Calculated properties

Task: estimate the MACE-MPA-0 (machine-learned potential) result for monoclinic Na2AlInSi4O12 [#5].
Answer: mean atomic volume 11 A^3/atom

Q: What does SevenNet-0 (machine-learned potential) give for trigonal Cu3Zr2Zn [#164]?
A: The mean atomic volume is 16 A^3/atom.

Task: estimate the SevenNet-0 (machine-learned potential) result for orthorhombic Pt2Pd2Al3Zn [#42] (remark: doubtful).
Answer: mean atomic volume 15 A^3/atom

Task: estimate the PET-MAD-S 1.6 (machine-learned potential) result for monoclinic Cd2SnS3 [#11].
Answer: mean atomic volume 22 A^3/atom

Task: estimate the PBEsol result for In3PSb2 [P3m1].
Answer: mean atomic volume 31 A^3/atom

Q: What does PET-OMat-S (machine-learned potential) give for orthorhombic tridymite (SiO2) [C2221]?
A: The mean atomic volume is 16 A^3/atom.
Experimentally, SiO2 (C2221) has a volume of 15.08 Å³/atom (diffraction).

Q: What does PET-MAD-S 1.6+D3(BJ) (machine-learned potential) give for trigonal PtS2 [#164] (remark: doubtful: it relaxed to a cell whose proportions differ from the given one's by over 8%)?
A: The mean atomic volume is 19 A^3/atom.
Measurements on it find a volume of 18.26 Å³/atom (diffraction).

Task: estimate the PBE result for hcp Li.
Answer: mean atomic volume 20 A^3/atom
In experiments on it, the volume is 21.34 Å³/atom (78 K, diffraction).